DFT results

Compound  Space group  System  Method  Remark  Volume [Å³ per atom]  measured
Mg3CdO4  Cmmm  -  r2SCAN meta-GGA  -  10.3  -
Rb₂KAg₃Sb₂  R3̄m, no. 166  (101̄0) in-plane biaxial strain of +2%  PET-OMat-S (machine-learned potential)  -  35.3  -
PtCu₅Al₄  P3m1, no. 156  (0001) in-plane biaxial strain of -2.4%  HSE06 hybrid DFT  -  13.5  -
Y₃Ru₂Zn₄  C2/m, no. 12  -  GGA-PBEsol  -  18.6  -
CoCu4In  F-43m  +0.8% biaxial strain in the (001) plane  GGA-PBEsol  -  12.9  -
Nb₂V₃Mo  R3̄m, no. 166  -  r²SCAN+rVV10  -  15.5  -
MnCo₅Tl₆  Cmmm, no. 65  (001) in-plane biaxial strain of -1%  HSE06 hybrid DFT  -  20.2  -
MgCoNi₃O₈  R3̄m, no. 166  (112̄0) in-plane biaxial strain of +3%  r²SCAN+rVV10  -  10.3  -
Mo₃CAs  Cmcm, no. 63  (001) in-plane biaxial strain of +1%  r2SCAN meta-GGA  -  13.8  -
fcc copper  -  uniaxial strain ∥ [001]: +1.5%  EAM (force field)  -  11.8  unstrained Cu (Fm-3m): volume = 11.60 Å³/atom (diffraction)
C₁₈H₁₂N₄  P1̄, no. 2  P = 1.5 GPa  HSE06+D3  -  9.7  C18H12N4 (P-1) at ambient pressure: volume = 11.19 Å³/atom (295 K, diffraction)
Ta₂SiC  P6₃/mmc, no. 194  -  GGA-PBEsol  -  13.6  -
BaMnAs  P4/nmm  at 4.5 GPa  HSE06 hybrid DFT  doubtful: it relaxed to a cell whose proportions differ from the given one's by over 8%  24.3  -
NbRh₅  Cmmm, no. 65  (010) in-plane biaxial strain of -0.8%  r2SCAN meta-GGA  -  14.2  -
AgCu2Cl4  P-42m  at 4 GPa  AM05  -  20.5  -
Ti₃Pd₃Ge₂Si  Imm2, no. 44  -  GGA-PBEsol  -  16.8  -